Simulation summary

FeAlO3 (R3c, no. 161) by DFT (r2SCAN) -> magnetization M 0.00 μB/atom; vs experiment: FeAlO3 (orthorhombic, Pna21): saturation moment per atom = 0.08 μB (powder, approximate, spontaneous magnetization per Fe)
Mn2V3O8 (P63), double counting: following, bands: pbesol, kelvin: 600 by PBEsol+DMFT at 600 K -> smaller of the magnetic-ion shares of the valence and conduction band edge states in DMFT, taken as 0 when no gap exists or a wide band sets it 0.00 %
Ba3SrSb2O9 (P-1, no. 2) by DFT (r2SCAN) -> V/N 16.4 Å^3/atom; vs experiment: volume = 16.27 Å³/atom (298 K, diffraction)
Sr2LuRuO6 (P21/c, no. 14) by DFT (r2SCAN) -> V/N 13.3 Å^3/atom; vs experiment: volume = 13.36 Å³/atom (diffraction)
Pb3V2O8 (R-3m), (10-11) surface by r2SCAN+rVV10 (remark: perhaps lowered by a distortion) -> E_surf 0.46 J/m2
Si2BP (I-42d) by a photovoltaic cell's simulation (drift-diffusion, with HSE06's gap and AMSET on r2SCAN's bands) -> power conversion efficiency under 520 nm laser illumination 3.82 %, fill factor under 520 nm laser illumination 58 %, Jsc/Pin (520 nm laser) 202 mA/W, open-circuit voltage (VOC) at a laser wavelength of 520 nm 0.33 V
YAlSi (Cmcm) by DFT (r2SCAN) -> magnetization M 0.00 μB/atom
SbSiTe3 (R-3, no. 148) by DFT (r2SCAN) -> compression modulus 17 GPa
SrCa(CO3)2 (Pmc21, no. 26), (010) surface plane by DFT (r2SCAN) -> E_surf 0.78 J/m2
rutile NbO2 by DFT (r2SCAN) -> mass density 5.87 g cm⁻³, E_hull (compound itself excluded from the hull) 51 meV/atom, atomization energy per atom 6.78 eV atom⁻¹, total DOS at the Fermi energy 0.48 per eV per atom; vs experiment: density = 5.9 g/cm³ (rutile type); NbO2 (tetragonal, I41/a): cohesive energy = 6.9272 eV per atom (0 K)
CaGa2GeN4 (I-42m, no. 121), (110) surface plane by DFT (r2SCAN) -> E_surf 1.58 J/m2
CrSe2 (P-3m1) by DFT (r2SCAN) -> maximum local moment m_max 2.67 μB, magnetization 0.43 T, magnitude of the spin polarisation P at the Fermi energy 52 %, energy of the lowest non-ferromagnetic order relative to the ferromagnetic state 9 meV per magnetic atom
RbCu2S3 (Cmcm, no. 63), (111) surface plane by DFT (r2SCAN) -> E_surf 0.31 J/m2
KBaBO3 (C2/m, no. 12) by diffusion Monte Carlo on cohesion (with LDA's fixed nodes, against r2SCAN+rVV10) -> diffusion Monte Carlo correction to the cohesive energy -0.18 eV atom⁻¹
chalcopyrite LiInTe2 (I-42d, no. 122) by r2SCAN+rVV10 -> compression modulus 28 GPa
Ba(BF4)F (Pmn21, no. 31) by DFT (r2SCAN) -> V/N 13.6 Å^3/atom
pyrite-type PdN2 (Pa-3, no. 205) by DFT (r2SCAN) -> mass density 7.02 g cm⁻³, E_hull (compound itself excluded from the hull) 433 meV/atom, atomization energy per atom 4.14 eV atom⁻¹, total DOS at the Fermi energy 0.04 per eV per atom
V2Cr2C3 (Cmcm) by DFT (r2SCAN) -> G 145 GPa, elastic modulus (E) 364 GPa
Zn5In2Te8 (P2, no. 3) by r2SCAN+rVV10 -> mass density 5.69 g cm⁻³, E_hull (compound itself excluded from the hull) 14 meV/atom, atomization energy per atom 2.72 eV atom⁻¹
Ag2HgTeBr2 (Cmc21, no. 36) by DFT (r2SCAN) -> ΔHf -0.37 eV atom⁻¹
paratellurite (TeO2) by AFQMC on cohesion (against r2SCAN) -> auxiliary-field quantum Monte Carlo correction to the cohesive energy -0.05 eV atom⁻¹
Hg3CdTe4 (P-43m, no. 215) by r2SCAN+rVV10 -> mass density 7.32 g cm⁻³, E_hull (compound itself excluded from the hull) 4 meV/atom, atomization energy per atom 1.94 eV atom⁻¹
cubic V3Si, (210) surface plane by DFT (r2SCAN) -> E_surf 2.55 J/m2
ZrOTe (P4/nmm, no. 129) by r2SCAN+rVV10 -> V/N 19.9 Å^3/atom